DFT results

monoclinic Fe₂VO₅ (C2/c), transition: Néel / HSE06 fit to orders / T_N^MF (HSE06, energy mapping) 445 K / θ_CW (HSE06, fit to magnetic configurations) -103 K / magnon bandwidth from HSE06 energy mapping 68 meV / magnon speed from a fit to HSE06 energies of magnetic configurations 14.1 km/s
MnGaAs2 (I-42d) / r2SCAN / enthalpy of formation -0.27 eV per atom
ramsdellite MnO₂ (Pnma) / r2SCAN+U / elastic shear modulus 83 GPa / E 210 GPa
trigonal NaGaSn₇ (P3m1) / r2SCAN+rVV10 / cell volume per atom 30.8 Å³/atom
rhombohedral Mg₄Hf₃VN₈ (R3̄m) / r2SCAN / calculated E_g 0.00 eV
monoclinic CsYMo₂O₈ (P2/c) / r2SCAN+rVV10 / net magnetization 0.00 μ_B/atom
eitelite Na₂Mg(CO₃)₂ / HSE06 / cell volume per atom 10.5 Å³/atom; vs measured: volume = 10.52 Å³/atom (diffraction)
monoclinic ZnSi₂O₅ (P2₁) / r2SCAN / cell volume per atom 13.2 Å³/atom